Simulation summary

When In2Mn3Te3O18 in #155 is calculated with r²SCAN, the atomic volume is 11.7 Å^3/atom.

When U2Ca2O7 in #227 is calculated with r²SCAN, the atomic volume is 15.2 Å^3/atom.

We ran r2SCAN+rVV10 on GaInAs2 in #115 and found that its atomic volume is 25.2 Å^3/atom.

When AcO in #164 is calculated with r2SCAN+rVV10, the atomic volume is 22.2 Å^3/atom.

When Al3In4N7 in #143 is calculated with r2SCAN+rVV10, the atomic volume is 13.0 Å^3/atom.

When BiBO3 in P63 is calculated with r²SCAN, the atomic volume is 13.2 Å^3/atom. In experiments on BiBO3 (P21/c), the volume is 13.07 Å³/atom (diffraction).

We ran r2SCAN+rVV10 on GaHfSe3 in P-3m1 and found that its atomic volume is 24.9 Å^3/atom.

We ran r²SCAN on delafossite-type TaCuN2 and found that its atomic volume is 12.4 Å^3/atom. Measurements on it find a volume of 12.38 Å³/atom (293 K, diffraction).

When PaP2 in #129 is calculated with r²SCAN, the atomic volume is 19.6 Å^3/atom.

When CrVO4-type VPO4 in #63 is calculated with r²SCAN, the atomic volume is 10.7 Å^3/atom. In experiments on it, the volume is 10.65 Å³/atom (diffraction).

When TiNF in #59 is calculated with rev-vdW-DF2, the atomic volume is 11.7 Å^3/atom.

We ran r²SCAN on baddeleyite-type TiO2 in #14 and found that its atomic volume is 9.7 Å^3/atom. In the lab, it shows a volume of 8.68 Å³/atom (diffraction).

When BiPtSe in P213 is calculated with r²SCAN, the atomic volume is 22.9 Å^3/atom.

We ran r²SCAN on Zr2NaPS2 in #164 and found that its atomic volume is 19.5 Å^3/atom.

When TcZnO3F3 in #4 is calculated with r2SCAN+rVV10, the atomic volume is 12.3 Å^3/atom.

When Al4NiCs2Si2 in #139 is calculated with r2SCAN+rVV10, the atomic volume is 28.8 Å^3/atom.